Calculated properties

Formula & Space group & System & Functional & Result & experiment \\
\hline
marcasite-type FeSe2 & Pnnm & - & LDA & computed minimum direct energy gap 0.911 eV & - \\
beta-mercury(II) sulfide & F-43m, no. 216 & - & GGA-PBEsol & bulk modulus 60 GPa & HgS (P3221): bulk modulus = 19.4 GPa (powder, high-pressure X-ray diffraction to 20 GPa) \\
zinc germanium dinitride & R-3m, no. 166 & -3.6% (0001) biaxial strain & PBEsol+D3 & computed minimum direct energy gap 1.312 eV & unstrained ZnGeN2 (Pna21): band gap = 3.3 eV (approximate value) \\
NbRuAl$_{2}$ & I-4m2, no. 119 & - & PET-OMat-S (machine-learned potential) & lowest Γ-point phonon frequency excluding acoustic modes (imaginary reported as negative) 125.1 cm-1 & - \\
NiAs-type IrSn & P6$_{3}$/mmc, no. 194 & +1.6% (0001) biaxial strain & LDA & mean density of states in a window of roughly ±0.2 eV centred on E$_{F}$ 0.463 states/eV per atom; mean Fermi speed 6.820 10⁵ m/s & - \\
InBr & Cmcm & - & LDA & mean atomic volume 29 Å³/atom & volume = 32.67 Å³/atom (diffraction) \\
LuAuSn & P6$_{3}$mc, no. 186 & - & GGA-PBEsol & mean atomic volume 22 Å³/atom & LuAuSn (F-43m): volume = 23.58 Å³/atom (diffraction) \\
K$_{3}$OI & Pm-3m, no. 221 & 6 GPa & PBEsol+D3(BJ) & mean atomic volume 23 Å³/atom & K3OI (Pm-3m) at ambient pressure: volume = 29.49 Å³/atom (diffraction) \\